First-principles data

We ran GGA-PBEsol on orthorhombic TaNiP (Pnma) and found that its bulk modulus B is 255 GPa. We ran r²SCAN on monoclinic ScTi3Sn7SbO16 (P2/m) and found that its bulk modulus B is 65 GPa. We ran r²SCAN on rhombohedral ThZrN2 (R-3m) and found that its bulk modulus B is 214 GPa. When triclinic La7PmBi7IO32 (P1) is calculated with GGA-PBEsol, the bulk modulus B is 114 GPa. When rhombohedral Ge31TcTe32 (R3m) is calculated with r²SCAN+rVV10, the bulk modulus B is 38 GPa. We ran r²SCAN on trigonal ScZr3C3Cl2 (P3m1) and found that its bulk modulus B is 64 GPa. We ran r²SCAN on tetragonal LaCo3Ga4 (P4/mmm) and found that its bulk modulus B is 104 GPa. When orthorhombic Lu2Mn3O7 (Pnnm) is calculated with r²SCAN, the bulk modulus B is 162 GPa. We ran r²SCAN on monoclinic KCr3Ir2S8 (C2/m) and found that its bulk modulus B is 74 GPa. We ran GGA-PBEsol on orthorhombic Th2RhCu2 (Cmcm) and found that its bulk modulus B is 116 GPa. When hexagonal Hf3Ti3BBi2 (P-62m) is calculated with r²SCAN, the bulk modulus B is 121 GPa. When monoclinic Zn15Ni13Al2O30(OH)2 (Cm) is calculated with r²SCAN+U, the bulk modulus B is 184 GPa. When cubic SrPtSi (P213) is calculated with r²SCAN, the bulk modulus B is 87 GPa. We ran r²SCAN on Ba2AlNbO6 (P-3m1) and found that its bulk modulus B is 155 GPa. We ran r²SCAN on ZnIn2Se2S2 (F-43m) and found that its bulk modulus B is 70 GPa. We ran r²SCAN+rVV10 on trigonal Zn2Al (P-3m1) and found that its bulk modulus B is 92 GPa. When hexagonal Nb4Al2C3 (P63/mmc) is calculated with r²SCAN, the bulk modulus B is 193 GPa. In experiments on LaTe (Fm-3m), the bulk modulus is 60.6 GPa. When rock-salt LaTe (Fm-3m) is calculated with r²SCAN+rVV10, the bulk modulus B is 61 GPa. We ran r²SCAN on monoclinic Sc2Zr2N3 (C2/m) and found that its bulk modulus B is 179 GPa. When Ni7RhAs7Se8S (P1) is calculated with r²SCAN, the bulk modulus B is 96 GPa. We ran r²SCAN on hexagonal Zn2ZrON2 (P63mc) and found that its bulk modulus B is 144 GPa. We ran r²SCAN on tetragonal Ti3W3Re3Pd (P4/mmm) and found that its bulk modulus B is 256 GPa. When monoclinic SbTeSe4 (P2/m) is calculated with r²SCAN+D4, the bulk modulus B is 31 GPa. When Th3Sb2Te (Immm) is calculated with r²SCAN, the bulk modulus B is 83 GPa.